Computed values

Crystal	Space group	System	Theory	Remark	Result	measured
monoclinic hafnium dioxide	-	substitutional niobium on the hafnium site, spin state with total moment 0 μB for defect charge +1 and 1 μB for defect charge 0	HISS	such values missed their lab check	reorganisation energy λ for q = +1, starting at the q = 0 equilibrium geometry 1.00 eV; Huang–Rhys factor for lattice relaxation after the charge-state change 0 → +1, evaluated in charge state +1 16; effective phonon frequency ħΩ for charge state +1 in the +1/0 configuration coordinate diagram 59 meV; reorganisation energy λ for q = 0, starting at the q = +1 equilibrium geometry 1.02 eV; Huang–Rhys factor for lattice relaxation after the charge-state change +1 → 0, evaluated in charge state 0 16; effective phonon frequency ħΩ for charge state 0 in the +1/0 configuration coordinate diagram 57 meV	-
the gas-phase reaction SiH3(OMe) → SiH2 + MeOH	-	-	r2SCAN-D4//PBE0-D3(BJ)	not checked against measurements; the saddle lies below the separated products	one-step activation enthalpy at 298 K 300.2 kJ mol⁻¹	-
gas-phase negative-ion formation process ClO + e⁻ → Cl⁻ + O	-	-	PBE0-D3(BJ)//ωB97X-D3(BJ)	not checked against measurements	thermochemical threshold at 0 K -0.70 eV	-
amorphous Al2O3 with 7.2×10¹⁴ OH/cm²	-	reaction [C5H7O2]* + Hf(NMe2)4 → NMe2* + [C5H7O2]Hf(NMe2)3* (Hf(NMe2)4 = tetrakis(dimethylamido)hafnium) at a full inhibitor layer of acetylacetone (enol) (bound by Hacac + OH* → C5H7O2* + H2O; 3.6 per nm²), less one molecule per cell,, 1.11 nm² surface unit cell, gas-phase pressure of 10 Pa	transition-state theory on rev-vdW-DF2//r2SCAN+rVV10	not checked against measurements; an unconfirmed saddle; one patch of a glass that a learned potential made; the product can fall back, so it assumes a further step that takes 1 s; the slab has a lower form; with estimated vibrations	log10 of the net turnover frequency in s⁻¹ at 150 °C, neglecting competing reactions -30.5; log10 of the net turnover frequency in s⁻¹ at 250 °C, neglecting competing reactions -27.2; log10 of the net turnover frequency in s⁻¹ at 350 °C, neglecting competing reactions -26.1	-
F-covered Si0.5Ge0.5(100) surface (2×1, 1 F on each dimer atom)	-	etch step (*Ge)(*GeF)(*Si)SiF + HF(g) → (*Ge)(*GeF)SiF2 + *SiH (HF breaking the Si-Si back bond), initial coordination shell of Si: F at 1.59 Å, Si at 2.35 Å, two Ge at 2.39 and 2.47 Å, rupture of the 2.35 Å bond, supercell area 1.22 nm²	HSE06-D3(BJ)//r2SCAN+rVV10 with a ωB97M-V cluster correction	not checked against measurements; one random arrangement of the alloy	binding energy of the reactant to the surface (negative if bound) -0.50 eV; E_rxn (product minus isolated reactants) -0.91 eV	-
(0001)-oriented β-Si3N4 with 6.0 NH2 and 6.0 NH surface species per nm²	-	band of the C-C stretch of CH bonded to two C and Hf (mixed with the bend of CH bonded to two C and Hf; the 2nd highest in wavenumber of 3 such; 6 modes per cell) at the reacting site after the step N-H* + Hf(MeCp)2Me(OMe) → N-Hf(MeCp)2(OMe)* + CH4, cell area 1.5 nm²	DFT-PBEsol	not checked against measurements; the product may have lower forms; rough, from few k-points	in-plane IR intensity per cell (x + y) 16 km/mol	-
F-43m GaAs containing 8.1×10²⁰ cm⁻³ of C_As defects (3.7% of As sites)	-	regularly spaced neutral dopants, constrained to the pristine r2SCAN cell	DFT-r2SCAN	the same calculation in HSE06 missed its lab check	rigid-band optical mass change on switching on spin-orbit coupling (undoped host at the same hole concentration) 23 %	-
gaseous CF2CFCF2	-	name: pentafluoroallyl radical	ωB97M-V//ωB97X-D3(BJ)	-	C 2p weight in the hole orbital created by vertical ionization 70 %; F 2p weight in the hole orbital created by vertical ionization 24 %; proportion of the orbital losing an electron on vertical ionization that is not described by the free atoms' occupied shells 5 %; √⟨r²⟩ of the orbital emptied upon vertical ionization 1.7 angstrom	-
non-crystalline In–Ga–Zn oxide with [In]:[Ga]:[Zn] = 1:2:1	-	Ga atom (neighbours O at 1.81, 1.82 and 1.90 Å; nearest metal Zn at 2.78 Å; 1.78 Å from the defect) with the most spin in its sphere at an O vacancy (charge +1; the missing O was bonded to 1 In, 2 Ga and 1 Zn; nearest metals Ga at 1.8 Å, In at 1.9 Å, Ga at 2.1 Å, Zn at 2.5 Å and Zn at 3.5 Å)	LAK on r2SCAN geometries	not checked against measurements; a learned potential made the glass; the isotropic part lacks core polarization; this form is never the stable one in HSE06	Fermi contact term of the ⁶⁹Ga nucleus 984 MHz; ⁶⁹Ga principal HFCC (smallest in magnitude) 914 MHz; principal value of A(⁶⁹Ga) with the second-largest magnitude 921 MHz; ⁶⁹Ga HFC tensor principal value of greatest magnitude 1118 MHz	-
(001)-oriented polar orthorhombic Hf0.5Zr0.5O2 (space group Pca2_1) between short-circuited (110)-oriented rhodium electrodes	-	8 cation planes thick, ordered alloy, fcc Rh strained to fit the film, abrupt single-domain model, polarization counted from cubic fluorite, polarized from bottom to top, with one O moved from the film's outermost layer into the electrode at the top interface, one per 79 Å², neutral cell, planes counted from the interface that the polarization points away from	r2SCAN+rVV10	not checked against measurements	mean Bader charge per cation in cation plane 1 2.59 e; mean Bader charge per cation in cation plane 2 2.67 e; mean Bader charge per cation in cation plane 3 2.67 e; mean Bader charge per cation in cation plane 4 2.67 e; mean Bader charge per cation in cation plane 5 2.67 e; mean Bader charge per cation in cation plane 6 2.67 e	-
clean Ru(0001) surface	-	Al atom (bonded to 2 C, and to 3 Ru of the surface) of intact adsorbed AlHMe2, 0.99 nm⁻² coverage	PBEsol ΔSCF on r2SCAN+rVV10 geometries	its lab check passed, but had no case like this; its calibration, in a metal, may not carry over; at best metastable, as a reacted form is lower	Al 2p3/2 BE (vs. E_F, one-point calibration to experiment) 72.36 eV	-
Cl-terminated Si(100)-(2×1), one Cl per surface dimer atom	-	reaction MoO2Cl2 → MoO2Cl2(Cl)* (in which the surface's Si-Cl bond parts, with what it took from the surface in brackets), 1.18 nm² surface unit cell, gas-phase pressure of 10 Pa	transition-state theory on optB88-vdW//r2SCAN+rVV10	r2SCAN+rVV10 missed its lab check on sticking probabilities; the product can fall back, so it assumes a further step that takes 1 s	log10 of the net turnover frequency in s⁻¹ at 150 °C, neglecting competing reactions -8.5; log10 of the net turnover frequency in s⁻¹ at 250 °C, neglecting competing reactions -9.6; log10 of the net turnover frequency in s⁻¹ at 350 °C, neglecting competing reactions -10.3; log10 of the net turnover frequency in s⁻¹ at 450 °C, neglecting competing reactions -10.8	-
InGaZnO4 (amorphous, low density, 5.24 g/cm³)	-	O atom (bonded to 2 Ga and 1 Zn at 1.86 to 1.97 Å), quenched structure 1, no defects	DFT-r2SCAN	such values missed their lab check; a learned potential made the glass	C_Q(¹⁷O) 5.25 MHz; EFG asymmetry parameter η 0.63	-
SiOCH, modeled as methylated amorphous SiO2 with 2.8 Si-CH3 and 1.4 OH per nm²	-	reaction C3H9Si* + H2 → C3H10Si + H* at a full inhibitor layer of (dimethylamino)trimethylsilane (bound by SiMe3(NMe2) + H* → SiC3H9* + C2H7N; 0.7 per nm²), 1.45 nm² surface unit cell, gas-phase pressure of 10 Pa	transition-state theory on rev-vdW-DF2//r2SCAN+rVV10	r2SCAN+rVV10 missed its lab check on layers' densities and losses; one patch of a glass that a learned potential made; the slab may have a lower form	log10 of the net turnover frequency in s⁻¹ at 150 °C, neglecting competing reactions -27.5; log10 of the net turnover frequency in s⁻¹ at 250 °C, neglecting competing reactions -21.7; log10 of the net turnover frequency in s⁻¹ at 350 °C, neglecting competing reactions -17.8; log10 of the net turnover frequency in s⁻¹ at 450 °C, neglecting competing reactions -15.0	-
aqueous cleavage of the B-N bond of B(OH)2-NHB(NH2)2 (a cluster model of boron nitride) by HF2⁻	-	explicit solvation by 3 further H2O, 1 mol dm⁻³ etchant, by an associative mechanism	PBE0-D3(BJ)/SMD//B3LYP-D4	this method missed its lab check	ΔG(separated reactants → reactant complex) at 25 °C 25.9 kJ mol⁻¹; relative Gibbs energy of TS1 (B-F formation, 25 °C, separated reactants taken as zero) 63.2 kJ mol⁻¹; Gibbs free energy at 25 °C of adduct intermediate Int1 referenced to the infinitely separated reactants 37.1 kJ mol⁻¹; TS2 free energy vs. free reactants (2 H transfers, 25 °C) 53.2 kJ mol⁻¹; Gibbs energy ΔG of the 2nd intermediate (addition complex) relative to the infinitely separated reactants at 25 °C 11.3 kJ mol⁻¹; ΔG(TS3, B–N cleavage) vs. separated reactants at 25 °C 30.1 kJ mol⁻¹	-
amorphous Ga-Zn oxide (Ga:Zn = 2:1)	-	O atom (bonded to 3 Ga and 1 Zn; 3.91 Å from the defect) at interstitial H (charge -1; as a hydroxyl; nearest metals Zn at 2.4 Å, Zn at 2.5 Å, Zn at 2.6 Å, Zn at 2.8 Å and Ga at 2.8 Å)	DFT-r2SCAN	not checked against measurements; a learned potential made the glass; metals trap two of the electrons, and in HSE06 such forms are almost never as stable as charge +1; includes a lasting rearrangement of the glass; without the cell's charged background, about 0.2 eV higher per unit of positive charge; with the core hole its sign may differ	initial-state O 1s binding energy relative to the average for oxygen in the defect-free film 0.16 eV; initial-state contribution to the O 1s binding energy shift, referenced to the same atom with no defect present 0.09 eV	-
gaseous TiOF2⁻	-	doublet, anion of: difluorooxotitanium	ωB97X-D3(BJ)	-	Hirshfeld charge on Ti 0.34 e; Hirshfeld charge on O -0.58 e; Hirshfeld charge q(F) per atom -0.38 e; net Hirshfeld spin population at the Ti site 0.99; net Hirshfeld spin population at the O site -0.01; Hirshfeld ρ_s per F atom 0.01	-
gas-phase dissociative ionization e⁻ + ZnMe(tBu) → Zn(tBu) + CH3⁺ + 2 e⁻	-	-	ωB97M-V//ωB97X-D3(BJ)	not checked against measurements	thermochemical threshold at 0 K 12.73 eV	-
pair of neutral P and Ni atoms in vacuum	-	collision: head-on, energy: CM frame, electronic state: lowest found	scalar-relativistic r2SCAN	not checked against measurements	distance of closest approach r_0 at E = 1 eV 1.534 angstrom; distance of closest approach r_0 at E = 3 eV 1.462 angstrom; distance of closest approach r_0 at E = 10 eV 1.308 angstrom; distance of closest approach r_0 at E = 30 eV 1.106 angstrom; distance of closest approach r_0 at E = 100 eV 0.875 angstrom; distance of closest approach r_0 at E = 300 eV 0.681 angstrom	-
regular O site near the interface between amorphous In3GaZn2O8 and amorphous Al2O3 on top of it	-	0.4 Å into the amorphous Al2O3 from interface 1, total charge +1, reaction: O-H → H on another O, sought towards the channel's middle	HSE06 + transition-state theory with a kT/h prefactor	one path at one site in one model; may include a change elsewhere in the stack; not checked against measurements	log10 k_r (s⁻¹, ZPE-corrected, T = 125 °C) 1.4; log10 k_r (s⁻¹, ZPE-corrected, T = 400 °C) 6.3	-
the gas-phase dissociation Zn(OiPr) → Zn + OiPr	-	-	CCSD(T)//ωB97X-D3(BJ)	not checked against measurements	BDE at 0 K 1.44 eV	-
zinc blende gallium monoarsenide	F-43m, No. 216	arsenic-on-gallium antisite defect, charge +1, spin 1/2, about Td symmetry, nucleus: Ga with 4 As at 2.45 to 2.46 Å, 6.13 Å from the atom with the most spin, mean of 12 alike	DD-PBE0 on HSE06 geometries	the isotropic part lacks core polarization	isotropic hyperfine parameter a(⁶⁹Ga) 22.3 MHz; dipolar hyperfine coupling T(⁶⁹Ga) (A∥ = A_iso + 2T) 1.02 MHz	-
second reaction intermediate for cleavage of the Si–N bond in Si(NHSiH3)3-NH2 (silicon nitride cluster model) by OH⁻ in aqueous solution	-	3 further explicit waters, etchant at 1 mol/L, associative path; at this point: adduct	ωB97M-V/SMD//B3LYP-D4	-	Si-N Wiberg bond order (bond to the leaving group) 0.34; intrinsic atomic orbital (IAO) charge on the Si center 1.71 e; leaving N atom charge (IAO) -0.77 e; Wiberg index of the Si–O bond just formed 0.73	-
orthorhombic Ni2BaP4	Immm, No. 71	c > b > a	DFT-r2SCAN	-	unit cell dimension a 5.806 angstrom; b-axis length 6.396 angstrom; c-axis lattice parameter 6.616 angstrom	a = 6.62, b = 6.47, c = 5.785 Å (quoted from the structure determination of Keimes et al., on the paper's own axes)
(Ga, Lu)-codoped w-AlN with Ga on 4.17% and Lu on 4.17% of cation sites	-	fully relaxed, single Al44Ga2Lu2N48 SQS, single domain	DFT (LDA)	the same calculation in r2SCAN+rVV10 missed its lab check	piezoelectric coefficient d33 6.7 pm/V; piezoelectric coefficient d31 -2.8 pm/V; piezoelectric coefficient d15 -3.3 pm/V; effective piezoelectric coefficient d33,f of a clamped film along c 4.78 pm/V	-
CuAu-ordered Ga0.5Al0.5As	-	substitutional ruthenium on the gallium site, alloy with an ordered atomic arrangement	DFT-HSE06	-	d_NN(Ru–As) at q = +1 2.37 angstrom; displacement of Ru from the lattice site in charge state +1 0.04 angstrom; d_NN(Ru–As) at q = 0 2.39 angstrom; displacement of Ru from the lattice site in charge state 0 0.03 angstrom; d_NN(Ru–As) at q = -1 2.40 angstrom; displacement of Ru from the lattice site in charge state -1 0.03 angstrom	-
F adsorbed on clean Cu(111), coverage 6.1 nm⁻²	-	removal of one surface atom as Cu(g), 0.66 nm² surface cell	r2SCAN+rVV10	not checked against measurements; an upper bound	removal energy at the easiest site found, with any ligands taken from the surface 4.62 eV	-
gaseous Al(MeCp)Cl2	-	-	PBE0-D3(BJ)	-	closest aluminum-carbon contact between central atom and ligand 2.197 angstrom; d_max(Al-C), central Al to ligand C 2.239 angstrom; bond length between the central Al atom and the ligand Cl atom 2.121 angstrom; IAO partial charge of the central Al atom 1.10 e; Bader atomic charge at the Al centre 2.42 e	-
all-amorphous HfO2-on-Al2O3 stack	-	Al atom (bonded to 5 O at 1.82 to 1.97 Å; 1.6 Å from the defect's centre; 0.1 Å into the amorphous HfO2 from the interface) at an O vacancy (charge +1; spin moment 1 μB; 1.7 Å into the amorphous HfO2 from the interface) in a stack	HSE06 ΔSCF	atoms' shifts narrowly missed their lab check; one small model of the interface; the mean of any spin-split line; includes a wider rearrangement of the stack; the carrier is trapped on other atoms nearby; the frozen core made Al's shifts 12% off in test molecules; the band offset between the layers probably has the wrong sign	Al 2p chemical shift from the average binding energy in the bulk-like region of the amorphous Al2O3 in the absence of the defect 0.49 eV	-
the reaction NH* + O* → OH* + N* on Al/Rh-terminated RhAl(110)	-	-	optB88-vdW//rev-vdW-DF2	not checked against measurements	surface reaction energy ΔE, each adsorbate in its own cell 1.05 eV	-
W((CH3)3CN)2(N(CH3)2) adsorbed on W(110)	-	-	rev-vdW-DF2	this method missed its lab check	formation energy taking W(s), CH4(g), NH3(g) and H2(g) as the reference states 4.07 eV	-
reaction C5F10O(g) + e⁻ → CF3CFC(O)CF3⁻(g) + CF3⁺(g) + e⁻	-	parent molecule: perfluoro(3-methyl-2-butanone)	B2GP-PLYP-D3(BJ)//ωB97X-D3(BJ)	not checked against measurements	thermochemical threshold at 0 K 9.09 eV	-